crystal & space group & system & experimental value & method & remark & result \\
\hline
KIr4SiAs2 & P4/mmm & NM calculation & - & r2SCAN & - & E_form -0.50 eV/atom \\
Tl2Hg3Se4 & Pbcn & - & - & r2SCAN+rVV10 & - & density ρ 8.66 g cm⁻³; decomposition energy ΔEd (compound minus competing phases) 17 meV/atom; cohesive energy of the solid 2.29 eV/atom \\
RbMn(OH)4 & P-1 & - & - & r2SCAN+U+rVV10 & - & net magnetization 0.00 μ_B/atom \\
NbIrSi & F-43m & - & - & r2SCAN+rVV10 & - & bulk modulus B0 222 GPa \\
Sr5Sn2P6 & Pbam & - & - & r2SCAN & - & theoretical minimum direct band gap 0.48 eV \\
TiNiSi & P-62m & - & - & r2SCAN & - & bulk modulus B0 186 GPa \\
CaMnGe & P4/nmm & - & volume 21.53 Å³/atom (diffraction) & r2SCAN+rVV10 & - & volume 21.1 Å³/atom \\
NaSbSe2 & Cc & - & NaSbSe2 (Fm-3m): band gap 1.3 eV (298 K, approximate) & HSE06 & - & theoretical bandgap 1.38 eV \\
CoO & P42/mnm & - & CoO (NaCl type, Fm-3m): ordered moment 3.8 μB (for Co, extrapolated to 0 K) & r2SCAN+U+rVV10 & - & largest atom-resolved magnetic moment 2.44 Bohr magnetons; μ_0M_s 0.00 T; magnetic energy difference ΔE = E_other − EFM (lowest-energy other order) -56 meV per magnetic atom \\
BaAl2S4 & I-4 & - & - & r2SCAN+rVV10 & - & volume 25.9 Å³/atom \\
Ba2GdUO6 & Fm-3m & - & - & r2SCAN & the magnetic order is undecided & net magnetization 0.80 μ_B/atom \\
LuMoO4Cl & P-1 & - & - & r2SCAN & - & theoretical bandgap 3.23 eV \\
SiPH6I & Pmn21 & - & - & r2SCAN+D4 & - & E_form -0.07 eV/atom \\
PNH3Cl3 & P1 & NM calculation & - & r2SCAN+D4 & - & volume 16.9 Å³/atom \\
CrMnAs2 & P-3m1 & - & - & r2SCAN & - & bulk modulus B0 78 GPa \\
ordered W0.5Mo0.5O3 & Pc & - & - & r2SCAN+U & - & volume 13.2 Å³/atom \\